Calculations on cubic nickel disilicide [Fm-3m, no. 225] with PBEsol yield a DOS within ~0.2 eV of E_F of 0.298 states/eV per atom, an average v_F of 6.564 10⁵ m/s, a direction-averaged Drude plasma frequency of 5.518 eV and a direction-averaged ρλ of 12.95 10⁻¹⁶ Ω m². Measurements on it find a plasma energy of 4.6 eV (Drude fit to optical constants).
With HSE06, we obtain for rhombohedral In2B2P3Sb [R3m, no. 160] (remark: doubtful: it includes the strain energy of another functional's geometry) a formation enthalpy of 0.08 eV per atom.
Calculations on B2 VRu [Pm-3m, no. 221] with r2SCAN yield a cell volume per atom of 13.3 A^3/atom. Experiment gives it a volume of 13.50 Å³/atom (diffraction).
With r2SCAN, we obtain for monoclinic Na5Li3S4 [Pm, no. 6] a theoretical energy gap of 3.26 eV.
With HSE12s, we obtain for WZrSi2 [P21/m] (on the lattice of WTiSi2) a DOS within ~0.2 eV of E_F of 0.216 states/eV per atom.
With r2SCAN, we obtain for TiHfSb [I4/mmm] a wavenumber of the lowest-lying optical phonon at the Brillouin zone centre (negative if imaginary) of 87.20 cm⁻¹.
With PBEsol, we obtain for hexagonal RuRh [P-6m2, no. 187] a cell volume per atom of 13.4 A^3/atom.
Calculations on rhombohedral Ta2W4Mo [R-3m, no. 166] (-0.8% uniaxial strain along [0001]) with EAM (force field) (remark: without LO-TO splitting) yield a highest-frequency Γ mode without LO–TO splitting of 219 cm⁻¹.
With HSE06, we obtain for trigonal Sn2GeSi5 [P3m1, no. 156] (-1.6% biaxial strain in the (0001) plane) (remark: doubtful) a theoretical direct band gap of 0.386 eV.
Calculations on Sb3GaN2As2 [Amm2] (on the lattice of In3GaN2As2) with LDA yield a DOS within ~0.2 eV of E_F of 0.477 states/eV per atom.
With PBEsol, we obtain for tetragonal ErMn2Si2 [I4/mmm, no. 139] a net magnetic moment μ of 1.23 μ_B/atom.
With PBEsol, we obtain for MgPd5 [P-62m] a cell volume per atom of 14.8 A^3/atom.